formula; symmetry; system; theory; remark; result; experiment
C14H12O8S4; P-1, #2; +1% (001) biaxial strain; r2SCAN+D3(BJ); -; directionally averaged hole effective mass (harmonic mean) 2.285 m_0; -
Ta4Rh5P5; I-4; at 4 GPa; GGA-PBEsol; doubtful; directionally averaged hole effective mass (harmonic mean) 1.755 m_0; -
BaSrPCl; R3m; -; optB88-vdW; doubtful; directionally averaged hole effective mass (harmonic mean) 0.857 m_0; -
TlKI2; R-3m, #166; at 8 GPa; r²SCAN; -; directionally averaged hole effective mass (harmonic mean) 0.532 m_0; -
BaAu2HfTe4; I222; -; MS0; -; directionally averaged hole effective mass (harmonic mean) 0.441 m_0; -
Ga3BP4; I-42m; at 3 GPa; MVS; -; directionally averaged hole effective mass (harmonic mean) 0.277 m_0; -
Zn2Sn3CaO6; Cmm2, #35; -; rev-vdW-DF2; -; directionally averaged hole effective mass (harmonic mean) 0.731 m_0; -
C2H8ClNOPb; P-1; -; PBEsol+D3(BJ); doubtful; directionally averaged hole effective mass (harmonic mean) 5.824 m_0; -
Mg4ZnSSe4; P1; -1% uniaxial strain along [001]; BLYP; -; directionally averaged hole effective mass (harmonic mean) 0.598 m_0; -
silicon(IV) oxide; P2_12_12_1, #19; -0.5% (001) biaxial strain; r²SCAN; -; directionally averaged hole effective mass (harmonic mean) 1.848 m_0; -
chalcopyrite copper thiogallate; -; +0.75% uniaxial strain parallel to [100]; GGA-PBEsol; -; "directionally averaged hole effective mass (harmonic mean) 0.343 m_0; strain energy per atom 0.189 meV atom⁻¹; stress along the uniaxial loading direction (positive for tension) 0.488 GPa"; unstrained CuGaS2 (I-42d): hole mass = 0.69 m_e (single crystal, Hall-effect analysis)
Zn2SrK2S4; C2/m, #12; -; vdW-DF2; doubtful; directionally averaged hole effective mass (harmonic mean) 0.994 m_0; -